First-principles data

formula, symmetry, case, theory, remark, result, experimental value
MoSTe, R3m, +1% uniaxial strain parallel to [1-100], r²SCAN+D3(BJ), -, V/N 21.2 A^3/atom, -
ordered GeZr₀.₅Ti₀.₅O₃, Pmm2, -, SevenNet-l3i5 (machine-learned potential), -, V/N 14.3 A^3/atom, -
EuRhAu₂Si₂, Cmmm, -, PBE+U, -, V/N 18.8 A^3/atom, -
Ta₃C₂Si, P6₃/mmc, -1.5% biaxial strain parallel to (0001), r²SCAN, -, V/N 12.7 A^3/atom, -
TaTiRu₂Co₂, Imm2, -3% biaxial strain parallel to (010), r²SCAN, -, lattice parameter a 4.626 Å; b-axis length 5.134 Å; cell length c 6.710 Å; ρ 11.44 g/cm^3; mean nearest-neighbour distance 2.473 Å; shortest Ru nearest-neighbour distance 2.394 Å, -
rutile TiO₂, -, +2% uniaxial strain parallel to [100], LDA (VWN), -, calculated bandgap 1.84 eV, "unstrained TiO2 (rutile, P42/mnm): band gap = 3.1 eV (bulk)"
L12 LuGa₃, -, -, LDA, -, V/N 17.1 A^3/atom, volume = 18.11 Å³/atom (diffraction)
GaAlPSb, R3m, +3% biaxial strain in the (10-10) plane, GGA-PBEsol, -, total energy per atom referenced to zero strain 17.57 meV per atom; avg. in-plane stress (+ = tension) 3.693 GPa, -
La2TiCoO6, Fm-3m, at 16 GPa, WC, -, mean density of states in a window of roughly ±0.2 eV centred on E_F 0.216 states/eV per atom; spin polarisation of the electronic states near the Fermi level 96.98 %; maximum spin magnetic moment on a single atom 0.863 μB, "La2TiCoO6 (P21/c) at ambient pressure: ordered moment = 2.88 μB (for Co, 1.5 K, neutron powder diffraction)"
NbVC, P3m1, +4.5% biaxial strain in the (11-20) plane, vdW-DF-cx, -, calculated bandgap 0.00 eV, -
SmMn₂Si₂, I4/mmm, -3% biaxial strain parallel to (001), GGA-PBEsol, -, mean density of states in a window of roughly ±0.2 eV centred on E_F 1.950 states/eV per atom; spin polarisation of the electronic states near the Fermi level 74.22 %; maximum spin magnetic moment on a single atom 5.340 μB; total energy per atom referenced to zero strain 15.46 meV per atom; avg. in-plane stress (+ = tension) -6.013 GPa, -
Sb₂S₂Te, I4/mmm, pressurized to 4 GPa, GGA-PBE, doubtful, mean density of states in a window of roughly ±0.2 eV centred on E_F 0.111 states/eV per atom, -